Calculated properties

compound & symmetry & case & measured & functional & remark & result \\
\hline
Ti$_5$Mo$_6$Cu & #71 & - & - & MACE-MPA-0 (machine-learned potential) & - & formation energy 0.04 eV atom⁻¹ \\
CoAsO4 & Pnc2 & - & - & rev-vdW-DF2 & doubtful: two programs disagree under rev-vdW-DF2; without LO-TO splitting & ω$_{max}$(Γ) 707 cm⁻¹ \\
Pb$_2$Hg$_2$SSe$_3$ & #160 & - & - & r²SCAN & - & formation energy -0.33 eV atom⁻¹ \\
B13P2 & R-3m & - & formation enthalpy = -167 kJ/mol, or -0.115 eV/atom (298 K) & LDA & doubtful: it includes the strain energy of another functional's geometry & formation energy 0.11 eV atom⁻¹ \\
C$_5$H$_5$NTe$_3$ & #2 & pressure: 3 GPa & - & rVV10 & - & V/N 13.1 Å³/atom \\
C10H6O6 & C2/c & - & a = 13.226, b = 6.747, c = 10.358 Å (296 K, X-ray diffraction, on the paper's own axes) & r2SCAN+D3(BJ) & doubtful: two programs disagree under rVV10 & b 6.675 angstrom; min. H–1NN distance 1.010 angstrom \\
cesium tin fluoride & #161 & - & CsSnF3 (P21/c): volume = 22.72 Å³/atom (296 K, diffraction) & PBEsol & - & V/N 21.9 Å³/atom \\
Mg$_4$HgS$_5$ & #166 & - & - & MS-PBEl & - & V/N 18.7 Å³/atom \\
Nb$_5$CN$_4$ & #166 & - & - & LDA & - & N(E) within ~0.2 eV of E$_F$ 0.421 states/eV per atom \\
Mg$_2$IrO$_4$ & #10 & - & - & HSE06 & doubtful & theoretical band gap 0.73 eV \\
CdOsBr$_6$ & #148 & - & - & PBEsol & - & reflectivity at 589 nm 22.45 %; n(589 nm) 2.591; optical extinction coefficient at a wavelength of 589 nm 0.686; n(193 nm) 1.907; optical extinction coefficient at a wavelength of 193 nm 1.159 \\
LaCoGe2 & Cmcm & - & - & PBEsol & - & N(E) within ~0.2 eV of E$_F$ 0.587 states/eV per atom \\